Computed values

As measured, Nb2O5 (orthorhombic, Pbam) has a band gap of 3.5 eV. rSCAN gives R-Nb2O5 in C2/m a calculated min. direct gap of 3.272 eV. GGA-PBEsol gives Bi₂O₂Se in I4/mmm a calculated min. direct gap of 1.429 eV. HSE06@PBE predicts that a two-dimensional crystal of ordered Hf₀.₅Zr₀.₅S₂ (+3.6% uniaxial strain along the shortest lattice vector) has a calculated min. direct gap of 2.336 eV. In the lab, AlN (P63mc) shows a band gap of 6.0 eV (direct). HSE gives wurtzite AlN in P63mc a calculated min. direct gap of 5.482 eV. Experimentally, HfO2 (phase not stated) has a smallest direct gap of 5.9 eV. GGA-PBE gives HfO₂ in C2/m a calculated min. direct gap of 5.149 eV. Experimentally, Se (P3121) has a smallest direct gap of 1.95 eV (at an unstated temperature). LDA gives Se in P3₁21 a calculated min. direct gap of 0.393 eV. BLYP predicts that a two-dimensional crystal of Sb₂S₃ (+0.8% uniaxial strain along the shortest lattice vector) has a calculated min. direct gap of 1.148 eV. When unstrained CuCl (F-43m) is measured, the band gap is 3.4 eV (direct). r2SCANh predicts that β-CuCl (uniaxial strain ∥ [11̄00]: +1.6%, transverse dimensions constant) has a calculated min. direct gap of 1.835 eV.